crystal & symmetry & case & expt. & method & remark & result \\
\hline
Pt2Mo-type VNi$_{2}$(001) & Immm & 3.7 Å thick & - & r2SCAN meta-GGA & - & electron work function 5.05 eV \\
RuCoPd$_{2}$Si$_{8}$ & R$\bar{3}$m & - & - & PET-OMat-S (machine-learned potential) & - & G$_{H}$ 38.41 GPa; Hill-averaged Young's modulus 105.9 GPa; elastic modulus C$_{11}$ 199.5 GPa; elastic modulus C$_{12}$ 121.4 GPa; elastic modulus C$_{13}$ 117.8 GPa; elastic modulus C$_{33}$ 189.7 GPa \\
La2MgZn & P4/mmm & - & - & PW91 & - & DOS near E$_{F}$ (about ±0.4 eV) 1.010 states/eV per atom \\
Mn5Si3-type Y$_{5}$Si$_{3}$ & - & indium dopant on a silicon site, on 1 of 12 sublattice sites & - & optB88-vdW & doubtful: it includes the strain energy of another functional's geometry & substitutional energy 1.03 eV \\
WMo$_{2}$ & Cmmm & - & - & DFT (PBEsol) & - & DOS near E$_{F}$ (about ±0.2 eV) 0.514 states/eV per atom \\
InGaO$_{3}$(0001) & R$\bar{3}$ & 14.1 Å thick & - & vdW-DF-C09 & - & ionization potential 6.29 eV \\
WMoN & I-4m2 & (100) surface, 4.2 Å film & - & r2SCAN meta-GGA & - & electron work function 4.10 eV \\
ScVB2 & P21/m & - & - & PET-OMat-S (machine-learned potential) & - & volume 11.0 A^3/atom \\
β-germanium nitride & - & - & a = 8.038, c = 3.074 Å (β) & r2SCAN meta-GGA & - & a-axis length 8.051 Å; c 3.083 Å \\
LiNiO2 & I41/amd & (001) surface, 4.2 Å film & - & r2SCAN meta-GGA & doubtful: it includes the strain energy of another functional's geometry & surface energy 1.55 J m⁻² \\
half-Heusler LuAuSn & - & - & - & vdW-DF-C09 & - & theoretical band-gap energy 0.00 eV \\
InB$_{2}$PAs$_{2}$ & P3m1 & silicon dopant on a boron site (next to 4 As), on 1 of 8 sublattice sites & - & PET-OMAD-S (machine-learned potential) & - & substitutional energy 0.23 eV \\
CdCl2-type cobalt chloride & - & - & ordered moment 3.1 μB (rhombohedral, for Co, neutron diffraction) & PBEsol0 & - & largest single-site spin moment (m$_{max}$) 2.681 μB \\
ordered Hf$_{0.75}$Zr$_{0.25}$O$_{2}$ & Pmm2 & neutral vacancy on the oxygen sublattice (site 6 of 6), 24-atom supercell, referenced to the pure elements & - & WC & doubtful: it includes the strain energy of another functional's geometry & formation energy E$_{f}$ 6.50 eV \\
α-alumina(10$\bar{1}$1) & - & 4.0 Å thick & bulk Al2O3 (R-3c): band gap 8.8 eV & DFT (PBE) & - & theoretical minimum direct band gap 3.582 eV \\
copper gallium sulfide(11$\bar{2}$0) & P3m1 & 3.7 Å thick & - & DFT-LDA & - & EA 3.81 eV \\